Simulation summary

crystal  space group  system  functional  remark  theoretical VBM–CBM gap [eV]  expt.
intermetallic Au2CuSn3  P6322  (11-20) facet, 7.4 Å slab  HISS  -  0.0  -
Al5P2As2Sb  Cm  (010) facet, 4.0 Å slab  HSE06  -  2.6  -
InAu2Sb (indium gold antimonide)  R-3m  (11-20) facet, 4.2 Å slab  HISS  -  0.0  -
Na2CdSiSe4  I-4  (100) facet, 16.7 Å slab  HSEsol  -  2.8  -
intermetallic Ir2In3  P-3m1  (0001) facet, 22.0 Å slab  HSE06  -  0.0  -
intermetallic Ir4Rh4Ni  -  (110)-oriented film, thickness: approx. 11 Å, indexing: ordered cell, substitution: Zn for outermost Ir  PBEsol  -  0.0  -
LaCu2P2  I4/mmm  (101) surface, 11.0 Å film  HISS  -  0.0  -
ZrNiSi (zirconium nickel silicide)  P63mc  (11-20) facet, 4.0 Å slab  HSE06  doubtful  0.3  -
SrCa3Ir2Au2In8  Cm  -  HISS  -  0.0  -
GaAlNAs  Pmn21  (100) surface, 6.9 Å film  HISS  -  2.4  -
ZrMoSi (zirconium molybdenum silicide)  Pnma  (100) facet, 10.4 Å slab  HSE06  -  0.0  -
Ru  -  (10-11) facet, 8.2 Å slab  r2SCAN+D3(BJ)-ATM  -  0.0  bulk Ru (P63/mmc): band gap = 0 eV (a metal, no gap)
intermetallic Pd2ZnIn  Fm-3m  (110) facet, 11.1 Å slab  r2SCAN+D3(BJ)  -  0.0  -
Cs2PdH4 (cesium palladium hydride)  P42/mnm  -  SCAN  -  3.2  -
MgZn2Se3 (magnesium zinc selenide)  I-4m2  (100) facet, 6.1 Å slab  HSE03  -  2.8  -
Y3C (yttrium carbide)  Immm  (010) facet, 7.4 Å slab  r2SCAN+SOC  -  0.0  -